{"compound": "FeNi6Sb", "space_group": "P4/mmm", "system": "neutral Ni vacancy (next to 4 Fe and 8 Ni), 32-atom cell, from the pure elements", "method": "MS2", "remark": "doubtful: it includes the strain energy of another functional's geometry", "energy of formation [eV]": 1.98}
{"compound": "HNa2", "space_group": "#164", "method": "rSCAN", "DOS near E_F (about ±0.4 eV) [states/eV per atom]": 0.176}
{"compound": "MoSe4W", "space_group": "#187", "system": "neutral Se vacancy (VSe) (next to 3 Mo), 24-site supercell", "method": "HSE06@PBE", "theoretical largest gap near E_F [eV]": 0.771, "theoretical ε(lowest unoccupied) − ε(highest occupied) [eV]": 0.771, "experiment": "Mo0.5W0.5Se2 (monolayer, P63/mmc): optical gap 1.63 eV (monolayer, 12 K, photoluminescence)"}
{"compound": "B4Fe2Mo", "space_group": "#71", "system": "W dopant on a Mo site (WMo), substituted fraction x = 1/5", "method": "PBEsol", "ΔE_sub [eV]": 0.36}
{"compound": "MoNbSe4", "space_group": "#164", "system": "neutral Se vacancy (VSe) (site 3 of 4), 36-atom cell, chemical potentials of the pure elements", "method": "optB88-vdW", "remark": "doubtful: it includes the strain energy of another functional's geometry", "energy of formation [eV]": 2.40}
{"compound": "HfTa2C3", "space_group": "P-3m1", "system": "Mn substituting for Ta, 1 in 8", "method": "PET-OMat-S (machine-learned potential)", "ΔE_sub [eV]": 2.40}
{"compound": "AlGa3O8Rb4", "space_group": "#115", "method": "PBE", "effective mass of electrons [mₑ]": 0.35}
{"compound": "SnSiGe2", "space_group": "Pmm2", "system": "neutral Ge vacancy (next to 2 Ge and 2 Sn), 32-atom cell", "method": "PBE", "average displacement of first-nearest-neighbor atoms away from the defect site [angstrom]": -0.421, "maximum host-atom displacement [angstrom]": 0.529}
{"compound": "Mo2SSe4Te3W2", "space_group": "#6", "method": "optB88-vdW", "hole conductivity effective mass (directional harmonic mean) [mₑ]": 1.178}
{"compound": "LaAlO3", "space_group": "Cmcm", "system": "Mg substituting for Al (site 2 of 2), 1 in 6", "method": "r2SCAN", "theoretical largest gap near E_F [eV]": 4.720, "theoretical ε(lowest unoccupied) − ε(highest occupied) [eV]": 0.000, "experiment": "undoped LaAlO3 (R-3c): band gap 5.6 eV (single crystal, optical measurement)"}
{"compound": "rock-salt BaSe", "space_group": "#225", "method": "HSE06@PBE", "theoretical band gap E_g [eV]": 2.74, "experiment": "band gap 3.58 eV"}
{"compound": "SnGeSSe", "space_group": "R3m", "system": "(11-20) surface, 8.0 Å film", "method": "PBE0@PBE", "theoretical E_g (direct) [eV]": 2.263}
{"compound": "HfSe2SnTe2", "space_group": "#6", "method": "r2SCAN+D3(BJ)", "cell volume per atom [Å³ per atom]": 29.5}
{"compound": "CoHfSi", "space_group": "#216", "system": "(110) surface, film 10.2 angstroms in thickness", "method": "r2SCAN+rVV10", "remark": "doubtful: it includes the strain energy of another functional's geometry", "surface energy [J/m²]": 2.14}
{"compound": "AlN2Sc", "space_group": "#156", "system": "(11-20) surface, film 5.0 angstroms in thickness", "method": "PET-MAD-S 1.6 (machine-learned potential)", "surface energy [J/m²]": 1.76}
{"compound": "Al3IrNiRh", "space_group": "#99", "method": "LDA", "theoretical band gap E_g [eV]": 0.00}